DFT results

We ran optB88-vdW on LiNi2P2 in I4/mmm and found that its volume is 13.2 Å³/atom. Experiment gives LiNi2P2 (I4/mmm) a volume of 13.04 Å³/atom (diffraction).
We ran PET-OMAD-S (machine-learned potential) on Cu2GaMg in #12 and found that its volume is 13.8 Å³/atom.
We ran SevenNet-0 (machine-learned potential) on L12 AlCu3 and found that its volume is 12.5 Å³/atom.
We ran HISS on Ga3GeMg6Si2 in #5 (ε_biax = -1.6% in the (001) plane) and found that its volume is 19.0 Å³/atom.
We ran HSEsol on B2Ga2P3Sb in #160 and found that its volume is 17.2 Å³/atom.
When MgPt2Al in P4/mmm is calculated with r2SCAN, the volume is 15.0 Å³/atom.
We ran HSEsol+SOC on Zn6S3Se2Te in P3m1 (+1.5% biaxial strain in the (0001) plane) and found that its volume is 22.1 Å³/atom.
We ran PET-MAD-S 1.6 (machine-learned potential) on NTi3 in #167 and found that its volume is 13.8 Å³/atom.
We ran PBEsol on Co4NiTa in #216 and found that its volume is 11.4 Å³/atom.
We ran HISS on Au5Cr in #12 (remark: not the ground state) and found that its volume is 17.4 Å³/atom.
We ran AM05 on HgInSc2 in #225 and found that its volume is 21.4 Å³/atom.
We ran WC on As2Ga3P in #119 (ε_biax = +1.2% in the (001) plane) and found that its volume is 22.5 Å³/atom.
When NbMo2 in P4/mmm is calculated with PBEsol, the volume is 16.0 Å³/atom.
We ran PBEsol on MgZnO2 in Cmmm and found that its volume is 12.4 Å³/atom.
When Au2RhSc in #123 (ε_[110] = +3%, uniaxial) is calculated with AM05, the volume is 16.3 Å³/atom.
When CuMgSc in #189 is calculated with PBEsol, the volume is 18.2 Å³/atom.
We ran SevenNet-l3i5 (machine-learned potential) on CSY2 in #166 and found that its volume is 18.9 Å³/atom.
We ran PBEsol on ordered PdNiGe0.5Si0.5 in #99 and found that its volume is 12.8 Å³/atom.
We ran PET-MAD-S 1.6 (machine-learned potential) on CdRh3 in #194 and found that its volume is 15.0 Å³/atom.
When Al2NiS4 in #12 is calculated with rVV10, the volume is 19.8 Å³/atom.
We ran r²SCAN+rVV10 on F6NO2Ru in #65 (under 1.5 GPa) and found that its volume is 11.8 Å³/atom.
We ran HSE06 on Sc3GaC in P63/mmc and found that its volume is 18.3 Å³/atom.
When chalcopyrite CdGeP2 is calculated with PBEsol, the volume is 22.1 Å³/atom. Measurements on CdGeP2 (I-42d) find a volume of 22.15 Å³/atom (diffraction).
We ran HISS on AgBrCl3Ga in #1 (ε_[100] = +2%, uniaxial) and found that its volume is 33.5 Å³/atom.
We ran SevenNet-0+D3(BJ) (machine-learned potential) on Bi2In2Se5 in #164 (ε_biax = -3% in the (0001) plane) and found that its volume is 26.2 Å³/atom.
When AlInY in #194 is calculated with r2SCAN, the volume is 23.0 Å³/atom.
When C2Sc3 in #164 is calculated with OFR2, the volume is 16.3 Å³/atom.
We ran PBEsol+U on GaNaO4Zn2 in #121 and found that its volume is 11.7 Å³/atom.
When half-Heusler FeSbV is calculated with r2SCAN, the volume is 15.9 Å³/atom.
When Ru3ZnSi2 in P4/mmm is calculated with r²SCAN+SOC, the volume is 12.7 Å³/atom.
When CaMn2Sn2 in #139 is calculated with r2SCAN, the volume is 23.7 Å³/atom.
We ran PBEsol on MnNbRu2 in #123 and found that its volume is 14.2 Å³/atom.